Q: What does GFN1-xTB (tight binding) give for ZrTiS4 (P-4m2)?
A: The volume per atom is 18.6 Å³ per atom.

Q: What does PBE give for LuAlO3 (R3c, rhombohedral) (remark: doubtful)?
A: The directionally averaged hole effective mass (harmonic mean) is 0.893 m_e.

Q: What does PBE give for CrNb3C2N2 (P-6m2, hexagonal) (remark: not the ground state)?
A: The net spin moment is 0.25 Bohr magnetons per atom.

Q: What does PBE give for 2H-CuGaO2 (remark: without LO-TO splitting)?
A: The maximum zone-center phonon frequency (no LO-TO splitting) is 723 cm-1.
As measured, CuGaO2 (rhombohedral delafossite, R-3m) has a highest zone-centre phonon of 729 cm⁻¹ (Raman spectroscopy).

Task: estimate the PBEsol result for TiHf2VSi4 (Pmmm).
Answer: enthalpy of formation -0.47 eV per atom

Q: What does MACE-MPA-0 (machine-learned potential) give for Ag2In2SSe3 (C2)?
A: The volume per atom is 28.1 Å³ per atom.

Task: estimate the optB86b-vdW result for AuCu5Sn6 (P-3m1) (-0.75% uniaxial strain along [0001]).
Answer: near-Fermi-level density of states (DOS, window half-width ≈ 0.4 eV) 0.329 states/eV per atom

Task: estimate the PBEsol result for Nb2TiTaO8 (Cm) (on the lattice of Nb2TiVO8).
Answer: near-Fermi-level density of states (DOS, window half-width ≈ 0.4 eV) 0.244 states/eV per atom

Task: estimate the PBE result for In4P3Sb (Amm2, orthorhombic).
Answer: enthalpy of formation -0.16 eV per atom

Task: estimate the HSE03 result for Cd2SnMgO4 (P4mm) (at 10 GPa).
Answer: computed Eg 1.25 eV

Task: estimate the LDA result for WHfSi2 (Pmc21).
Answer: near-Fermi-level density of states (DOS, window half-width ≈ 0.2 eV) 0.608 states/eV per atom

Task: estimate the r²SCAN+D4 result for Mg2ZnO3 (P-3m1, trigonal) (+1.6% axial strain in the [0001] direction).
Answer: lowest zone-center optical phonon frequency (negative if imaginary) 136.8 cm-1, ⟨ε∞⟩ 3.460, long-wavelength refractive index n∞ averaged over polarisation directions 1.860 and birefringence (ne − no) -0.006